DFT results

formula & space group & method & result & experimental value \\
\hline
Nb₂S₅ & P321, #150 & HSE06 hybrid DFT & calculated least direct gap 1.84 eV & - \\
Mg3RuI8 & P2/m & HSE06+D3 & calculated least direct gap 2.88 eV; density 5.36 g/cm³; energy above competing phases -9 meV/atom & - \\
lithium hexafluoroarsenate(V) & R-3, #148 & r2SCAN meta-GGA & calculated least direct gap 6.55 eV & - \\
Zn₂MnTe₃ & Cmc2₁, #36 & HSE06 hybrid DFT & calculated least direct gap 2.63 eV; calculated band gap with spin-orbit coupling 2.48 eV & - \\
HfV(PO4)3 & R-3 & HSE06 hybrid DFT & calculated least direct gap 2.91 eV & - \\
Bi(IO₃)₃ & P2₁/c, #14 & HSE06 hybrid DFT & calculated least direct gap 4.25 eV; calculated band gap with spin-orbit coupling 3.90 eV & - \\
Cu₃TaSe₂S₂ & Cmm2, #35 & HSE06 hybrid DFT & calculated least direct gap 3.24 eV; density 5.43 g/cm³; energy above competing phases -1 meV/atom & - \\
SrCaGe & Pnma, #62 & HSE06 hybrid DFT & calculated least direct gap 0.86 eV; calculated band gap with spin-orbit coupling 0.84 eV & - \\
Zn₂RuCl₆ & C2/m, #12 & HSE06 hybrid DFT & calculated least direct gap 3.65 eV & - \\
ThPa₃V₅Si₃O₂₈ & P1, #1 & HSE06 hybrid DFT & calculated least direct gap 4.17 eV & - \\
In₂IrO₆ & P4₂/mnm, #136 & HSE06 hybrid DFT & calculated least direct gap 1.34 eV & - \\
WS2 & P63/mmc & HSE06+D3 & calculated least direct gap 2.40 eV; calculated band gap with spin-orbit coupling 1.24 eV; density 8.19 g/cm³; energy above competing phases -911 meV/atom & smallest direct gap 1.97 eV (spectroscopic ellipsometry), band gap 1.4 eV (layered van der Waals crystal, 300 K, ionic liquid-gated ambipolar transistor transfer curves), density 7.73 g/cm³ \\
NaBa₃BiO₆ & R-3c, #167 & DFT (PBEsol) & calculated least direct gap 2.22 eV & - \\
orthorhombic calcium titanium trioxide & - & HSE06 hybrid DFT & calculated least direct gap 3.95 eV; density 4.08 g/cm³; energy above competing phases -16 meV/atom & smallest direct gap 3.5 eV (orthorhombic perovskite, Gamma-Gamma, approximate), density 4.1 g/cm³ (orthorhombic) \\
MgBe₂Te₃ & Cc, #9 & HSEsol & calculated least direct gap 2.97 eV; calculated band gap with spin-orbit coupling 2.32 eV; density 4.67 g/cm³; energy above competing phases 45 meV/atom & - \\
Hf3Co2CuInSb2 & Imm2 & HSE06 hybrid DFT & calculated least direct gap 0.88 eV; calculated band gap with spin-orbit coupling 0.82 eV & - \\